{"formula": "BiSbSTe₂", "sg": "Cm", "case": "nanosheet, 1 layer", "xc": "rSCAN", "remark": "doubtful", "electron affinity χ [eV]": 4.10}
{"formula": "rhombohedral LaAlO3", "sg": "R-3c", "case": "Pb substituting for Al, 12.5% Pb", "experimental value": "undoped LaAlO3 (R-3c): band gap = 5.6 eV (single crystal, optical measurement)", "xc": "r2SCAN", "calculated max. energy gap near E_F [eV]": 2.546, "calculated HOMO-LUMO gap [eV]": 0.544}
{"formula": "TiCrIrZn(110)", "sg": "F4̄3m", "case": "4.3 Å film", "xc": "PBEsol", "magnetization M [μB per atom]": 0.81}
{"formula": "Ti₆Pt₇Al₁₆", "sg": "Fm3̄m", "case": "silver-for-platinum substitution (AgPt) (site 1 of 2), 1 in 7", "xc": "HISS", "near-Fermi-level density of states (DOS, window half-width ≈ 0.4 eV) [states/eV per atom]": 0.209}